InAl2NAs2 in I-4m2 | PBEsol | shear modulus (Hill average): 35.28 GPa | Young's modulus (Hill average): 93.04 GPa | elastic constant C11: 148.3 GPa | elastic constant C12: 71.85 GPa | elastic constant C13: 65.74 GPa | elastic constant C33: 92.55 GPa
Ta2RuCu in I4/mmm | WC | density of states within about 0.2 eV of the Fermi level: 0.707 states/eV per atom | mean Fermi velocity: 4.762 10⁵ m/s
WB2 (tungsten diboride) in R-3m | PBEsol | volume: 9.1 Å³/atom [expt.: WB2 (P6/mmm): volume 8.03 Å³/atom (diffraction)]
BaSrPd4As4 in Cmmm | PBEsol | volume: 20.0 Å³/atom
ScGaN2 in P3m1, on the lattice of ScInN2 | PBEsol | mean distance to the nearest neighbour: 2.071 Å | mean distance from the Ga site to its 4 nearest neighbours: 2.101 Å
HfNbC2 in P-3m1 | PBEsol | bulk modulus: 255 GPa
LaCd in R-3m | PBEsol | elastic constant C33: 99.30 GPa | elastic constant C44: 16.25 GPa | Poisson's ratio (Hill average): 0.336 | longitudinal speed of sound in a polycrystal: 3.219 km/s | transverse speed of sound in a polycrystal: 1.600 km/s | elastic Debye temperature: 174.4 K
HfCl2 (hafnium dichloride) in Fm-3m | PBEsol | density of states within about 0.2 eV of the Fermi level: 1.273 states/eV per atom | mean Fermi velocity: 2.048 10⁵ m/s
CaSnN2 in R-3m | r²SCAN | volume: 19.3 Å³/atom
beta-cobalt aluminide | PBE (remark: without LO-TO splitting) | highest zone-center phonon: 327 cm-1
c-boron nitride | PBE | electron effective mass: 0.39 m_e
C49 hafnium disilicide | vdW-DF-cx | volume: 16.2 Å³/atom [expt.: volume 16.23 Å³/atom (diffraction)]